r²SCAN run on trigonal Na2CeF6 (#150) finished: volume = 12.5 Å³/atom
r²SCAN run on CaBeO2 (Pna21) finished: volume = 10.9 Å³/atom
PBE run on HfFeP (Pnma) finished: volume = 13.7 Å³/atom
r2SCAN+rVV10 run on monoclinic RbKAuAs (#11) finished: volume = 30.2 Å³/atom
r2SCAN+rVV10 run on Ag3VS4 (P-43m) finished: volume = 25.9 Å³/atom
r²SCAN run on orthorhombic K2CdSn (#63) finished: volume = 37.8 Å³/atom
r2SCAN+D4 run on monoclinic LuBiCl6 (#11) finished: volume = 24.9 Å³/atom
PBE run on tetragonal IrVO4 (#113) finished: volume = 10.4 Å³/atom
r2SCAN+D4 run on monoclinic bismuth chloride (BiCl3) (#14) finished: volume = 26.3 Å³/atom; vs experimental value: BiCl3 (Pna21): volume 27.58 Å³/atom (diffraction)
r²SCAN run on cubic Tl3VSe4 (#217) finished: volume = 29.9 Å³/atom
r²SCAN run on K3PdBi (Cmcm) finished: volume = 37.3 Å³/atom
PBEsol run on V7Mn (Im-3m) finished: volume = 12.5 Å³/atom
r2SCAN+rVV10 run on tetragonal CsHgBrCl2 (#123) finished: volume = 31.0 Å³/atom
r²SCAN run on orthorhombic Sc9Cl11 (#38) finished: volume = 27.1 Å³/atom
r²SCAN run on cubic mercury indium sulfide (HgIn2S4) (#227) finished: volume = 23.4 Å³/atom; vs experimental value: volume 22.57 Å³/atom (diffraction)
r2SCAN+U run on monoclinic Co2F5 (#5) finished: volume = 12.2 Å³/atom